DFT results

formula; space group; system; method; mean atomic volume [Å^3/atom]; experiment
2H-AuAlO2; -; -; SG4; 11.0; -
AlB3N4; P-4m2; at p = 6 GPa; PET-OMAD-S (machine-learned potential); 6.8; -
Heusler MnRh2Ge; Fm-3m; -; PBEsol; 13.5; -
rutile RuO2; -; ε_biax = -1.5% in the (001) plane; PET-OMat-S (machine-learned potential); 10.4; unstrained RuO2 (P42/mnm): volume 10.45 Å³/atom (diffraction)
CoB; Pnma; -; r2SCAN+rVV10; 7.5; volume 7.86 Å³/atom (diffraction)
ordered AlP0.5As0.5; P3m1; -; PBEsol; 21.7; -
SnGe; C2/m; at 2 GPa; HSE12; 27.6; -
orthorhombic MgSiN2; Pna2_1; ε_biax = +0.75% in the (100) plane; PET-OMAD-S (machine-learned potential); 10.8; -
MnFeInGa; Pmmm; ε_biax = -2% in the (010) plane; r2SCAN; 15.1; -
Zn4N2BrI; R-3m; -; PET-MAD-S 1.6 (machine-learned potential); 15.5; -
La2Pt4ZnAg3; C222; ε_biax = -2% in the (100) plane; r2SCAN; 20.2; -
ordered GaP0.25As0.25Sb0.5; Pmm2; uniaxially strained by -0.75% along [010]; LDA; 24.1; -